| Formula | Space group | Case | Functional | Remark | Result | experiment |
|---|---|---|---|---|---|---|
| IrB2 | Pmmn | - | GGA-PBEsol | - | volume 9.4 Å³ per atom | - |
| Rh6CoPt2 | C2/m | (100) surface, 16.2 Å film | r²SCAN | - | magnetic moment 0.66 μB per atom | - |
| Ta2Mo2S7Te | #156 | neutral antisite Ta on the Mo sublattice (site 2 of 2), 36-atom cell | SCAN+rVV10 | - | density of states within about 0.4 eV of the Fermi level 0.467 states/eV per atom | - |
| Y4GaAsS2 | #10 | - | HSE | - | density of states within about 0.4 eV of the Fermi level 0.224 states/eV per atom | - |
| LaYSn2 | #6 | - | r²SCAN | - | calculated band gap 0.00 eV | - |
| FePdNi3 (001) | #2 | 10.7 Å film | r²SCAN | - | surface energy 2.76 J/m² | - |
| SnAs | - | (100)-oriented film, about 8 Å thick, with Ga for the outermost Sn | r²SCAN | - | work function 4.68 eV | - |
| BeP2 | #14 | - | PET-OMAD-S (machine-learned potential) | - | volume 16.0 Å³ per atom | - |
| Zn3TeS2 | #36 | - | Stillinger-Weber (force field) | - | transverse speed of sound in a polycrystal 2.722 km/s; elastic Debye temperature 320.4 K | - |
| K2AgAuZrTe4 | #21 | - | GGA-PBEsol | - | hole mass (harmonic mean over directions) 0.608 m_e; shear modulus (Hill average) 9.68 GPa; Young's modulus (Hill average) 25.68 GPa; highest zone-centre vibration of the computed cell 230.1 cm⁻¹; energy of mixing from K2Ag2ZrTe4 and K2Au2ZrTe4 in the C222 structure 0.700 meV/atom; Poisson's ratio (Hill average) 0.327 | - |
| VP2S6 | #146 | - | LDA | doubtful: it includes the strain energy of another functional's geometry | formation energy -0.47 eV per atom | - |
| MnTiF6 | #225 | - | GGA-PBEsol | without LO-TO splitting | highest zone-center phonon 616 cm⁻¹ | - |
| Pd2Ni3 | #166 | - | MACE-MPA-0 (machine-learned potential) | - | volume 12.9 Å³ per atom | - |
| Ca | - | (0001)-oriented film, about 13 Å thick, with La for the outermost Ca | HISS+SOC | - | density of states within about 0.2 eV of the Fermi level 1.670 states/eV per atom | - |
| LaPdGa | #187 | - | optB88-vdW | - | density of states within about 0.4 eV of the Fermi level 0.760 states/eV per atom | - |
| Co5NiAl6 (100) | #10 | 18.0 Å film | HSE | doubtful: it includes the strain energy of another functional's geometry | surface energy 2.27 J/m² | - |
| AuAg (10-10) | #164 | 9.9 Å film | GGA-PBEsol | - | density of states within about 0.2 eV of the Fermi level 0.287 states/eV per atom | - |
| CdSe | #225 | Zn-for-Cd substitution, 1 in 16 | r²SCAN | - | substitution energy 0.31 eV | - |
| CaSnO3 | R-3 | (10-11) surface, 4.5 Å film | r²SCAN+rVV10+SOC | - | ionization energy 4.83 eV | CaSnO3 (Pnma): ionisation energy = 8.305 eV (film, 12 nm, in situ UPS) |
| MoWPt4Ni3 | Cm | - | MACE-MPA-0 (machine-learned potential) | - | bulk modulus 279 GPa | - |
| hexagonal GaTe | P63/mmc | - | RS-DDH | - | calculated widest gap near the Fermi level 0.902 eV; calculated gap between filled and empty levels 0.902 eV | GaTe (P63/mmc): smallest direct gap = 1.45 eV (film, optical transmission) |
| HfZrSe3Te | #12 | neutral antisite Zr on the Hf sublattice, 36-atom cell, from the pure elements | HSE06+D3(BJ) | doubtful: it includes the strain energy of another functional's geometry | formation energy -0.10 eV | - |
| CaRuP | #129 | - | HSE | - | calculated band gap 0.00 eV | - |
| Ba2CuO3 | Immm | Mo substituting for Cu, 1 in 5 | r²SCAN | - | substitution energy -1.86 eV | - |